First-principles data

ε-Ni3N | DFT (PBEsol) | lattice constant a 4.546 Å | lattice constant c 4.239 Å | density 8.320 g/cm³ | mean distance to the nearest neighbour 1.857 Å [measured: a = 4.594, c = 4.325 Å (powder X-ray diffraction); Ni3N (hexagonal, P6322): density 7.66 g/cm³]
CrLi2Br5 [Cm] | DFT (PBEsol) | volume 26 Å³/atom
Mg4Ca3BaP4H4 [I4mm] | WC | calculated smallest direct gap 1.144 eV
BiMg2KRbSb [Pmm2] | hybrid DFT (HSE06) | calculated band gap 1.4 eV
Au3RhTiHf [P4mm] | DFT (r2SCAN) | lattice constant a 3.435 Å | lattice constant c 8.635 Å | density 15.00 g/cm³ | mean distance to the nearest neighbour 2.774 Å
Mg2SbAs3 [Cmc2_1], 1.5 GPa | hybrid DFT (HSE06) | calculated smallest direct gap 1.464 eV
ZrSb2O6F2 [P-3m1] | DSH | calculated smallest direct gap 5.542 eV
Li2CuTaSe2S2 [Fmm2] | PET-MAD-S 1.6 (machine-learned potential) | lowest optical phonon at the zone centre (negative if imaginary) 65.49 cm⁻¹
RhBaPO6 [P-31c] | DFT (PBEsol) | volume 13 Å³/atom
V2Ni4Ge5 [Ibam], +2% strain along [100], no Poisson relaxation | r2SCAN+rVV10 | density of states within about 0.4 eV of the Fermi level 0.649 states/eV per atom
Al2FeTa6 [P-62m], in the unit cell of Zr6FeAl2 | SOGGA | density of states within about 0.2 eV of the Fermi level 0.777 states/eV per atom
Y2AsPO6 [R3m] | HSE06+BSE | binding energy of the lowest direct exciton 0.896 eV | energy of the lowest bright exciton 4.002 eV | refractive index at 589 nm with excitons 1.903